Within PBE, TiPtSi2 (Pmc21) is found to have an enthalpy of formation of -0.51 eV per atom.
Within PBE, YAl4N5 (C2/m) is found to have a calculated energy band gap of 1.86 eV.
Within r2SCAN, the C_N defect (next to 3 Hf and 3 Ti) in HfTi3N4 (R-3m) (1 out of 16) is found to have an a-axis length of 3.065 angstrom, a unit cell dimension c of 29.81 angstrom, an average bond length at the dopant site (6 nearest neighbors) of 2.168 angstrom and a ΔV/V (per-atom volumes) of 0.451 %.
The (0001) surface plane of D019 Ti3In (P63/mmc) (t_film = 4.7 Å) was studied in revPBE, where its work function Φ equals 3.72 eV.
The neutral V_O defect in rutile MnO2 (24-atom supercell, Mn-rich conditions) was studied in PBEsol, where its energy of formation equals 0.42 eV.
Within MACE-MPA-0 (machine-learned potential), ZnSiN2 (R3m) is found to have a cell volume per atom of 10.9 Å³ per atom.
The (010) surface of AuSe (C2/m) (7.5 Å film) was studied in revPBE (remark: doubtful: it includes the strain energy of another functional's geometry), where its surface energy per unit area equals 0.68 J/m².
The (11-20) surface plane of wurtzite HgSe (t_film = 6.5 Å) was studied in PBEsol, where its average nearest-neighbour interatomic distance equals 2.605 angstrom, its slab thickness between the outermost nuclei equals 4.649 angstrom and its shortest interatomic contact equals 2.576 angstrom.
Within PBE, the N_O defect (6-fold site) in KNbO3 (P4mm) (1 out of 24) is found to have an a-axis length of 4.004 angstrom, a unit cell dimension c of 4.205 angstrom, a mean shortest interatomic distance from the doping site of 1.895 angstrom and a ΔV/V (per-atom volumes) of 0.101 %.
Within PET-OMat-S (machine-learned potential), Hf3ZrNb2C3N3 (Pm) is found to have a compression modulus of 247 GPa.
The (11-20) surface plane of CuPt-ordered AlGaAs2 (t_film = 12.2 Å) was studied in HSE06@PBE, where its electron affinity χ equals 3.87 eV.
Within PBEsol, the (110) surface plane of CdGeP2 chalcopyrite (t_film = 8.1 Å) is found to have an electron affinity χ of 4.51 eV. In the lab, CdGeP2 (chalcopyrite, I-42d) shows an electron affinity of 3.98 eV.
The (010) surface plane of MgZn2Se3 (Imm2) (t_film = 18.3 Å) was studied in PBEsol, where its surface energy per unit area equals 0.41 J/m².
Within PBE, the (11-20) surface of 9R-ZnS (R3m) (5.6 Å film) is found to have an electron affinity χ of 3.34 eV. Measurements on ZnS (zincblende, F-43m) find an electron affinity of 3.9 eV.
tetragonal γ-LiAlO2 was studied in rigid-ion Morse (force field), where its cell volume per atom equals 10.0 Å³ per atom. When it is measured, the volume is 10.52 Å³/atom (diffraction).
Within PBE, the Ni_Zn defect (site 2 of 2) in MgCd3Zn4O8 (P3m1) (12.5% Ni doping) is found to have a calculated HOMO-LUMO gap of 0.000 eV.
Within PBE, the (110) surface plane of Ta2MoCo (Fm-3m) (t_film = 8.8 Å) is found to have a work function Φ of 4.27 eV.
Ni2GeSi (P21/m) was studied in SevenNet-l3i5 (machine-learned potential), where its compression modulus equals 163 GPa.
A freestanding sheet of ε-InSe (3-layer) was studied in PBE+D3(BJ), where its cleaving energy equals 0.31 J/m².
LaNi2Ge2 (I4/mmm) was studied in PBEsol, where its DOS within ~0.2 eV of EF equals 0.823 states/eV per atom.
Within rVV10, the Bi_Se defect (next to 3 Mo) in TaMoSe4 (P-6m2) (1 out of 16) (remark: doubtful) is found to have a DOS within ~0.4 eV of EF of 0.511 states/eV per atom.
Within PBE, the (111) surface plane of fcc Zr (t_film = 12.9 Å) is found to have a work function Φ of 4.22 eV. Measurements on Zr (phase not stated) find a work function of 4.1 eV (polycrystal, Richardson value with fitted prefactor, thermionic emission).
Within PBE, the (110) surface of Heusler FeCo2In (Fm-3m) (4.2 Å film) (remark: doubtful: it includes the strain energy of another functional's geometry) is found to have a surface energy per unit area of 1.72 J/m².
Within PBE, a freestanding sheet of ZnSnBr6 is found to have an electron affinity χ of 5.18 eV.